Calculated properties

In4P3Sb (No. 121)
functional: PET-OMat-S (machine-learned potential)
volume: 28.7 Å³/atom

Cs2AuAs (No. 63)
functional: DFT (PBEsol)
volume: 35.0 Å³/atom

TaVGa (No. 74)
functional: N12
volume: 14.9 Å³/atom

Ba2SrAs2 (No. 164)
functional: MACE-MPA-0 (machine-learned potential)
volume: 37.1 Å³/atom

ScRh2Cu (No. 123)
functional: DFT-LDA
volume: 13.7 Å³/atom

ScGaAl2N4 (No. 65), under 12 GPa pressure
functional: r2SCAN meta-GGA
volume: 9.0 Å³/atom

tetragonal diplatinum silicide, uniaxially strained by -1% along [001]
functional: MACE-MPA-0 (machine-learned potential)
volume: 15.6 Å³/atom
experimental value: unstrained Pt2Si (I4/mmm): volume 15.49 Å³/atom (diffraction)

SiSn (P63mc), at 2 GPa
functional: PET-MAD-S 1.6+D3(BJ) (machine-learned potential)
volume: 26.2 Å³/atom

TaGa (No. 63)
functional: r2SCAN+rVV10
volume: 16.0 Å³/atom

BN (boron nitride) (No. 42)
functional: rVV10
volume: 9.1 Å³/atom
experimental value: BN (F-43m): volume 5.91 Å³/atom (diffraction)

TiPt2Se6 (No. 164), under 8 GPa pressure
functional: HSE06+D3(BJ)
volume: 18.1 Å³/atom

hexagonal close-packed titanium, +1.5% (10-10) biaxial strain
functional: r2SCAN meta-GGA
volume: 17.6 Å³/atom
experimental value: unstrained Ti (P63/mmc): volume 17.66 Å³/atom (diffraction)